Formula	Symmetry	System	Theory	Remark	Result	measured
Mg2Cd5STe6	R3m	-	PBEsol	without LO-TO splitting	ω_max(Γ) 355 cm-1	-
W2Ru3Al3	P-6m2	-	PBEsol	-	mean atomic volume 14 Å³ per atom	-
HfTiZnIn	P4mm	-	PBEsol	-	mean atomic volume 18 Å³ per atom	-
zinc aluminate spinel	-	(110)-plane biaxial strain: -2%	r2SCAN+D3(BJ)-ATM	-	low-frequency dielectric constant 8	unstrained ZnAl2O4 (Fd-3m): static permittivity = 8.6 (microwave dielectric measurement)
In2Al3As2Sb3	R3m	(0001)-plane biaxial strain: -4.5%	HSE06	-	calculated VBM–CBM gap 1.0 eV	-
LaNiPdAs2	I-4m2	(110)-plane biaxial strain: +0.5%	HSE06	-	density of states within about 0.2 eV of the Fermi energy 0.273 states/eV per atom; E_strain 0.523 meV atom⁻¹; average in-plane normal stress (+ tensile, − compressive) 0.798 GPa	-
CuAlSTe	I212121	-	LDA	-	ΔH_f -0.6 eV/atom	-
Pb2Cd2S3Te	Cm	-	WC	doubtful: it includes the strain energy of another functional's geometry	ΔH_f -0.5 eV/atom	-
NaBeSb	P63/mmc	-	DD-r2SCANH	-	calculated VBM–CBM gap 1.6 eV	-
hexagonal graphite (carbon)	-	uniaxial strain ∥ [1-100]: +2%	vdW-DF3-opt1	-	mean atomic volume 9 Å³ per atom	unstrained C (P63/mmc): volume = 8.82 Å³/atom (diffraction)
NaLiNb2O4	P-6m2	SL with (m, n) = (2, 2)	MGGAC	-	average electron effective mass 1.75 m_e	-
MnGa	P213	pressure: 5 GPa	HSE06	without LO-TO splitting	ω_max(Γ) 233 cm-1	-
Ag2CdSnS2Se2	C2	-	r2SCAN	-	directionally averaged hole effective mass (harmonic mean) 0.218 m_e	-
Cu4Mg2SiGeS8	Pm	-	HISS	-	calculated VBM–CBM gap 3.2 eV	-
Sr2CdC3N6	C2/m	-	PBEsol	-	directionally averaged hole effective mass (harmonic mean) 1.224 m_e; VRH shear modulus G 16.61 GPa; E_VRH 46.25 GPa; largest normal-mode wavenumber at the simulation cell's Brillouin-zone center 2052 cm-1; alloy formation enthalpy from the R-3m parent compounds CdCN2 and SrCN2 9.690 meV atom⁻¹; Poisson's ratio (Voigt–Reuss–Hill average) 0.393	-
In3SbSe2	I4/mmm	+1.6% uniaxial strain along [110]	PBEsol	-	density of states within about 0.2 eV of the Fermi energy 0.330 states/eV per atom; E_strain 1.677 meV atom⁻¹; uniaxial stress σ (positive in tension) 1.306 GPa	-
Mn3Si (trimanganese silicide)	Fm-3m	-3.6% strain along the [001] axis, no transverse cell relaxation	HSE06	doubtful	E_strain 14.08 meV atom⁻¹; uniaxial stress σ (positive in tension) -9.894 GPa	-
HfCd	P4/nmm	-	HSE06	-	density of states within about 0.2 eV of the Fermi energy 0.330 states/eV per atom	-
YC3O6H3	R3m	-	HSE06	-	calculated VBM–CBM gap 5.9 eV	-
ordered CaSe0.25Te0.75	R3m	-	rSCAN	-	calculated VBM–CBM gap 3.2 eV	-
rock salt barium monotelluride	Fm-3m	(110)-plane biaxial strain: +1.5%	rev-vdW-DF2	-	frequency of the lowest Γ-point optical mode (negative values denote imaginary frequencies) 84.26 cm-1	-
ordered Hf0.5Ti0.5V2	F-43m	-	r2SCAN	-	mean atomic volume 15 Å³ per atom	-
InYCu4	F-43m	-	MACE-MPA-0 (machine-learned potential)	-	ΔH_f -0.3 eV/atom	-
CaBi2SnO6	R3	+0.5% uniaxial strain along [11-20]	PBEsol	-	frequency of the lowest Γ-point optical mode (negative values denote imaginary frequencies) 74.35 cm-1; average high-frequency dielectric constant 5.654; zero-frequency electronic refractive index (directional average) 2.378	-
BeZn3SeTeS2	Pmm2	-	HLE16	-	average high-frequency dielectric constant 5.157; zero-frequency electronic refractive index (directional average) 2.271	-
YLuAt6	Amm2	-	rVV10	-	mean atomic volume 41 Å³ per atom	-
Au2AgIn2Sn	P-4m2	-2.25% biaxial strain in the (001) plane	HSE12s	-	density of states within about 0.2 eV of the Fermi energy 0.288 states/eV per atom; average in-plane normal stress (+ tensile, − compressive) -1.332 GPa	-
MgHfZnGa	Pmmm	(010)-plane biaxial strain: +2.25%	PBEsol	-	frequency of the lowest Γ-point optical mode (negative values denote imaginary frequencies) 113.0 cm-1	-
NaAg3TiS4	P-43m	-	PBEsol	-	frequency of the lowest Γ-point optical mode (negative values denote imaginary frequencies) 42.23 cm-1; average high-frequency dielectric constant 5.680; zero-frequency electronic refractive index (directional average) 2.383; birefringence (n_e − n_o) 0.000	-
Ba3GeO	Imma	-	HSE06	-	mean atomic volume 31 Å³ per atom	-
LuAlSi	I41md	-	PBEsol	-	calculated VBM–CBM gap 0.0 eV	-
Sr4PbSe5	I4/m	-	mBEEF	-	ΔH_f -1.9 eV/atom	-